Calculated properties

According to r²SCAN+rVV10, BaSe3S4 in P3 has a volume of 27.8 Å³ per atom.

At the DFT (r2SCAN) level, Lu2Mg3O6 in Cmc21 shows a volume of 11.1 Å³ per atom.

At the r²SCAN+U level, Sr39LaCu15HgO64 in P1 shows a volume of 14.3 Å³ per atom.

According to HSEsol, tungstic oxide (WO3) in I-42d has a volume of 16.4 Å³ per atom. In the lab, WO3 (P21/c) shows a volume of 13.24 Å³/atom (diffraction).

At the hybrid DFT (HSE06) level, Mg2Hf5O12 in P-1 shows a volume of 11.6 Å³ per atom.

According to DFT (LDA), MoSiAs in Pnma has a volume of 14.7 Å³ per atom.

According to hybrid DFT (HSE06), Li4Cu6Mg2As4S13 in I-42m has a volume of 20.2 Å³ per atom.

According to DFT (r2SCAN), YB6 in Pm-3m has a volume of 9.8 Å³ per atom.

According to DFT (r2SCAN), Sc6GeN5 in P4mm (without spin polarization) has a volume of 13.4 Å³ per atom.

According to DFT (r2SCAN), rocksalt strontium monoselenide in Fm-3m (without spin polarization) has a volume of 30.9 Å³ per atom. When SrSe (Fm-3m) is measured, the volume is 30.23 Å³/atom (diffraction).

At the DFT (r2SCAN) level, Hf2Cd3In2Sn in Pmmm shows a volume of 21.2 Å³ per atom.

At the DFT (r2SCAN) level, DyRuSiB in P212121 shows a volume of 14.7 Å³ per atom.

At the r²SCAN+rVV10 level, GaTaMo2Te3 in P21/m shows a volume of 24.8 Å³ per atom.

According to DFT (r2SCAN), CdGa2GeN4 in I-42m has a volume of 12.2 Å³ per atom.

According to DFT (r2SCAN), Cs4TeO5 in I4 has a volume of 23.9 Å³ per atom.

According to DFT (r2SCAN), Heusler YAu2In in Fm-3m has a volume of 21.0 Å³ per atom. In the lab, it shows a volume of 20.47 Å³/atom (diffraction).

At the DFT (r2SCAN) level, Na3AlO3 in P-1 shows a volume of 13.2 Å³ per atom.

According to r²SCAN+rVV10, ZnSc2Se4 in Pnma has a volume of 23.5 Å³ per atom.

According to DFT (r2SCAN), RbInSe2 in C2/c has a volume of 34.1 Å³ per atom. In experiments on it, the volume is 32.77 Å³/atom (diffraction).

At the DFT (r2SCAN) level, MgIn2GeN4 in I-42m shows a volume of 13.6 Å³ per atom.

According to r²SCAN+rVV10, L12 Ni3Ge has a volume of 10.9 Å³ per atom.

At the r²SCAN+U level, WMoO6 in P21/m shows a volume of 12.9 Å³ per atom.

At the DFT (r2SCAN) level, neodymium oxide bromide (NdOBr) in P4/nmm shows a volume of 22.0 Å³ per atom. As measured, it has a volume of 20.49 Å³/atom (diffraction).

According to DFT (r2SCAN), Nb6PtCd in Pm-3 has a volume of 17.8 Å³ per atom.